Q: What does PET-MAD-S 1.6 (machine-learned potential) give for Rb$_{2}$As$_{2}$Cl$_{3}$F$_{5}$ (P1)?
A: The atomic volume is 25.7 Å³/atom.

Q: What does HISS give for CrPb$_{2}$SbO$_{6}$ (C2/m)?
A: The atomic volume is 12.3 Å³/atom.

Task: estimate the mBEEF result for ordered Cs$_{0.75}$Rb$_{1.25}$S (Pm).
Answer: atomic volume 39.1 Å³/atom

Task: estimate the r2SCAN result for In4AsSb3 (P-4m2).
Answer: atomic volume 33.5 Å³/atom

Q: What does r2SCAN+SOC give for Mg$_{4}$SSe$_{2}$Te (R3m)?
A: The atomic volume is 27.1 Å³/atom.

Q: What does r2SCAN give for KO (P6$_{3}$/mmc)?
A: The atomic volume is 17.6 Å³/atom.
When KO (Cmce) is measured, the volume is 19.10 Å³/atom (diffraction).

Q: What does BLYP give for Sn2CN4 (Aea2) (+1.2% uniaxial strain along [001])?
A: The atomic volume is 20.2 Å³/atom.

Q: What does r2SCAN give for SiO2 (C2)?
A: The atomic volume is 15.1 Å³/atom.
In the lab, SiO2 (P3221) shows a volume of 12.56 Å³/atom (diffraction).

Q: What does PBEsol give for SnCuZr (P6$_{3}$mc) (+0.5% biaxial strain in the (0001) plane)?
A: The atomic volume is 18.4 Å³/atom.

Task: estimate the PBEsol result for monoclinic AgCNS (at 8 GPa).
Answer: atomic volume 14.1 Å³/atom
Experimentally, AgCNS (C2/c) at ambient pressure has a volume of 18.00 Å³/atom (293 K, diffraction).

Task: estimate the HSE06 result for ordered Mg$_{0.6}$Zn$_{0.4}$Se (R$\bar{3}$m).
Answer: atomic volume 19.8 Å³/atom

Q: What does MACE-MPA-0 (machine-learned potential) give for MnHg$_{2}$CdS$_{4}$ (Cm) (remark: not the ground state)?
A: The atomic volume is 25.5 Å³/atom.

Q: What does GFN1-xTB (tight binding) give for SnGe$_{9}$Si$_{2}$ (P3m1)?
A: The atomic volume is 24.4 Å³/atom.

Q: What does SevenNet-l3i5 (machine-learned potential) give for AgYTe$_{2}$ (Pmm2)?
A: The atomic volume is 29.0 Å³/atom.

Q: What does HSE06 give for Pt$_{3}$Mg$_{5}$ (Cmmm) (remark: doubtful: it relaxed to a cell whose proportions differ from the given one's by over 8%)?
A: The atomic volume is 16.6 Å³/atom.

Task: estimate the mBEEF result for SnAu$_{2}$Zn (Fm$\bar{3}$m).
Answer: atomic volume 18.4 Å³/atom